Calculated properties

We ran LDA+SOC on a 2D slab of S3SeZr2 (ε_biax = +1.6% in plane) and found that its calculated min. direct gap is 0.937 eV.
We ran PBEsol on Ba2HgB2O6 in R-3m and found that its calculated min. direct gap is 1.608 eV.
When trigonal MoSeTe in P-3m1, No. 164 (biaxial ε_∥ = -2.4%, (0001) plane) is calculated with PBE+D3(BJ), the calculated min. direct gap is 1.168 eV.
We ran PBE0@PBE on orthorhombic HfO8Zr3 in Amm2, No. 38 and found that its calculated min. direct gap is 6.979 eV.
We ran r2SCAN on a 2D slab of titanium(IV) sulfide and found that its calculated min. direct gap is 0.636 eV.
We ran PBEsol on cubic double perovskite strontium magnesium tungstate and found that its calculated min. direct gap is 2.934 eV. As measured, Sr2MgWO6 (I4/m) has an optical gap of 3.6 eV (at room temperature, from the onset of optical absorption).
When orthorhombic phosphorus pentaselenide in Fdd2, No. 43 (biaxial ε_∥ = +2.4%, (100) plane) is calculated with HSE06, the calculated min. direct gap is 1.353 eV.
We ran PBEsol on rhombohedral CdS2Zn in R3m, No. 160 and found that its calculated min. direct gap is 1.266 eV.
When tetragonal Cd5Se2Te3 in I-4m2, No. 119 is calculated with PBEsol, the calculated min. direct gap is 0.316 eV.
We ran HSE06@PBE on trigonal Cd2MgSeTe2 in P3m1, No. 156 (-2.4% [1-100] uniaxial strain, lateral dimensions fixed) and found that its calculated min. direct gap is 1.577 eV.
When Rb2Pt3S4 in Fmmm is calculated with HSE06, the calculated min. direct gap is 2.598 eV.
We ran PBE0@PBE on orthorhombic AlGaPSb in I212121, No. 24 ([100]–[001] shear strain: +5.4%) and found that its calculated min. direct gap is 1.506 eV.
When cubic double perovskite Ba2O6ScTa is calculated with HSEsol, the calculated min. direct gap is 4.567 eV. As measured, it has a band gap of 4.66 eV (powder, diffuse reflectance).
We ran HSE06@PBE on rhombohedral Al2BaO6Sn in R32, No. 155 (at a pressure of 3 GPa) and found that its calculated min. direct gap is 1.669 eV.
When alpha-Ga4GeO8 in C2/m, No. 12 (at a pressure of 12 GPa) is calculated with HSE06@PBE, the calculated min. direct gap is 4.508 eV.
When lanthanum dititanate pyrochlore (biaxial ε_∥ = +2%, (001) plane) is calculated with PBEsol, the calculated min. direct gap is 2.703 eV. As measured, unstrained La2Ti2O7 (P21) has an optical gap of 4.0 eV.
When tetragonal hafnium titanate in I-4m2, No. 119 (biaxial ε_∥ = +1.6%, (001) plane) is calculated with RPBE, the calculated min. direct gap is 2.607 eV.
When hexagonal KO4ScSi in P63, No. 173 is calculated with HSE06, the calculated min. direct gap is 5.940 eV.
When TiO2(B) in C2/m (+0.8% biaxial strain in the (001) plane) is calculated with revPBE, the calculated min. direct gap is 2.843 eV. Experimentally, unstrained TiO2 (anatase, I41/amd) has a smallest direct gap of 3.5 eV.
We ran HSE06 on trigonal Au2BiO4Sc in P-3m1, No. 164 (biaxial ε_∥ = -0.75%, (0001) plane) and found that its calculated min. direct gap is 2.797 eV.
We ran PBE0 on hexagonal diamond silicon (uniaxial strain ε = +0.5% along [1-100]) and found that its calculated min. direct gap is 2.425 eV. Experiment gives unstrained Si (Fd-3m) a smallest direct gap of 3.5 eV (single crystal, approximate).
We ran HSE06@PBE on Ba3AsPO8 in R3m (+3% uniaxial strain along [0001]) and found that its calculated min. direct gap is 6.473 eV.
When a 2D slab of NbReS2Te2 is calculated with PW91, the calculated min. direct gap is 1.131 eV.
When tetragonal Cd2STe in P-4m2, No. 115 is calculated with HSE06@PBE, the calculated min. direct gap is 1.165 eV.
We ran PBE on orthorhombic BaO6SnZr2 in Pmm2, No. 25 (biaxial ε_∥ = -3.6%, (010) plane) and found that its calculated min. direct gap is 3.010 eV.
We ran r2SCAN on tetragonal Ge2O6SnZr in I4mm, No. 107 (at a pressure of 6 GPa) and found that its calculated min. direct gap is 2.731 eV.
We ran HSE06 on PdF2-type magnesium fluoride (at a pressure of 10 GPa) and found that its calculated min. direct gap is 9.968 eV. Experimentally, MgF2 (P42/mnm) at ambient pressure has a band gap of 12.2 eV.
When trigonal S3SeSn2 in P3m1, No. 156 is calculated with HSE06@PBE, the calculated min. direct gap is 1.655 eV.
We ran PBE+D3(BJ) on monoclinic CdO2Sn in P21/m, No. 11 (at a pressure of 9 GPa) (remark: doubtful: the gap is so narrow that the bands may be crossed or inverted) and found that its calculated min. direct gap is 0.761 eV.
When cubic cesium iodide in Fm-3m, No. 225 is calculated with GW (G₀W₀@PBE), the calculated min. direct gap is 6.011 eV. In the lab, CsI (B2 (CsCl-type), Pm-3m) shows a band gap of 6.3 eV.
We ran HSE06@PBE on CsRbPb2Cl6 in P4/mmm and found that its calculated min. direct gap is 2.529 eV.
When monoclinic Ge3O8Si in P2/m, No. 10 (uniaxial strain ε = +1.6% along [001]) is calculated with HSE06@PBE, the calculated min. direct gap is 3.641 eV.